Calculated properties

PBEsol predicts that As2BaPd2Sr (P-3m1, trigonal) has a min. optical phonon freq. at Γ (imag. as negative) of 61.44 cm^-1, a 300 K lattice-scattering resistivity in the basal plane of 31.35 μΩ cm and a λe-ph of 0.697.
PBEsol predicts that Ga3Hf2Ir3Mg3Ti (Imm2, orthorhombic) (remark: doubtful) has an average electronic part of the relative permittivity of 19.94 and a mean long-wavelength refractive index of 4.466.
PET-OMat-S+D3(BJ) (machine-learned potential) gives c-BN a mean atomic volume of 5.8 Å^3/atom. As measured, it has a volume of 5.91 Å³/atom (diffraction).
SCAN gives Ca2MgTe3 (P-3m1, trigonal) a formation energy from the elements of -1.52 eV/atom.
HSE12 predicts that Ga4P4SZn (R3m, rhombohedral) has a theoretical energy band gap of 2.53 eV.
rVV10 predicts that VSTe (P-6m2) has a min. optical phonon freq. at Γ (imag. as negative) of 28.09 cm^-1.
LDA gives RuTa2Ti2 (I4/mmm, tetragonal) a theoretical energy band gap of 0.00 eV.
MACE-MPA-0 (machine-learned potential) gives hcp Ru (P63/mmc, hexagonal) (remark: without LO-TO splitting) an ω_max(Γ) of 201 cm^-1.